GdCuOSe (P4/nmm) by DFT-LDA => largest spin moment on one atom 6.989 μB
CsKUBr6 (F-43m) by HISS => net moment 0.2 μB/atom
Hf2ZrSnS8 (P1), P1-ordered by rev-vdW-DF2 => hole mass (harmonic mean over directions) 0.695 m_e, energy relative to the C2/m order 1.287 meV/atom
ε-TiO, biaxially strained by +1.5% in the (0001) plane, cell otherwise fixed by HSE06 hybrid DFT => density of states within about 0.2 eV of the Fermi level 0.068 states/eV per atom, energy relative to the unstrained cell 8.165 meV/atom, mean in-plane stress, positive in tension 8.286 GPa
AsSe (Cmc2_1), at p = 4.5 GPa by rev-vdW-DF2 => volume 21 Å³/atom; vs lab value: AsSe (P21/c) at ambient pressure: volume 26.61 Å³/atom (diffraction)
MnRhCoAl (P-43m) by PBEsol+SOC => net moment 1.1 μB/atom
Ti4NbC3N2 (R-3m) by DFT (PBEsol) => energy of formation -1.3 eV/atom
Ga4Al3Sb3As4 (Imm2) by SevenNet-0 (machine-learned potential) => bulk modulus 50 GPa
Al4GaP3As2 (Cm) by PET-MAD-S 1.6 (machine-learned potential) => lowest optical phonon at the zone centre (negative if imaginary) 79.87 cm⁻¹
KHgBr3 (Pm-3m), same cell size and shape as TlHgBr3 by DFT-LDA => calculated band gap 0.0 eV
Ca2CdZnSe4 (I-42m) by PET-OMat-S (machine-learned potential) => shear modulus (Hill average) 8.12 GPa, Young's modulus (Hill average) 22.79 GPa, elastic constant C11 45.87 GPa, elastic constant C12 35.34 GPa, elastic constant C13 34.77 GPa, elastic constant C33 52.51 GPa
Y2PdMn3Ga4 (P-4m2) by HSE12 => density of states within about 0.2 eV of the Fermi level 0.323 states/eV per atom, spin polarisation near the Fermi level 15.90 %, largest spin moment on one atom 4.406 μB
SrCaPd2In4Si2 (C2) by r²SCAN+SOC => density of states within about 0.2 eV of the Fermi level 0.261 states/eV per atom
Sr2PtCoSi2 (P-4m2), +0.8% (001) biaxial strain by MACE-MPA-0 (machine-learned potential) (remark: doubtful: it relaxed to a cell whose proportions differ from the given one's by over 8%) => volume 24 Å³/atom
Cs3FeS4 (I4/mmm) by SCAN+rVV10 (remark: not the ground state; doubtful: it includes the strain energy of another functional's geometry) => energy of formation -0.9 eV/atom
MoIrNi (P2_1/m) by HSE06 hybrid DFT => energy of formation -0.2 eV/atom
AuTlBr4 (C2/m) by HSE06 hybrid DFT (remark: doubtful: it includes the strain energy of another functional's geometry) => energy of formation -0.5 eV/atom
Cu2As2O7 (C2/m), -1.6% uniaxial strain along [001] by DFT-LDA (remark: doubtful: the run may have ended in a false, metastable or unconverged electronic or spin state) => density of states within about 0.4 eV of the Fermi level 0.395 states/eV per atom, largest spin moment on one atom 0.001 μB
MnFe (Cmmm), +1.2% (010) biaxial strain by DFT (PBEsol) (remark: doubtful) => longest distance from Mn to its first shell of neighbours 2.484 Å, strain normal to the (010) plane -1.242 %
SnSeTe (Immm), at p = 4.5 GPa by rVV10 => density of states within about 0.2 eV of the Fermi level 0.312 states/eV per atom
MnRh5Ga6 (Immm) by HSE03 => density of states within about 0.4 eV of the Fermi level 0.208 states/eV per atom
Fe5Al3 (Cmmm) by HSE06 hybrid DFT (remark: doubtful: the cells may be in different spin or electronic states, so their differences needn't come from the stated change) => density of states within about 0.2 eV of the Fermi level 0.296 states/eV per atom, spin polarisation near the Fermi level -20.02 %, largest spin moment on one atom 2.916 μB
NaLi2LaBi2 (P-3m1) by optB88-vdW => lowest optical phonon at the zone centre (negative if imaginary) 65.01 cm⁻¹
CoRh3Bi4S4 (R3) by r2SCAN meta-GGA => calculated smallest direct gap 0.835 eV